formula & space group & measured & method & remark & result \\
\hline
PdNi₆Cu₂In₃ & P3m1 & - & PET-OMat-S (machine-learned potential) & without LO-TO splitting & ω_max(Γ) 249 cm^-1 \\
C₃H₉ClSi & P2₁/m & - & PBEsol+D3(BJ) & doubtful: it includes the strain energy of another functional's geometry & formation energy per atom -0.34 eV atom⁻¹ \\
C49-TiSi₂ & - & TiSi2 (Fddd): volume 14.14 Å³/atom (diffraction) & DFT (r2SCAN) & - & volume per atom 14.2 Å3/atom \\
Mn5Pt & P-62m & - & hybrid DFT (HSE06) & - & volume per atom 11.0 Å3/atom \\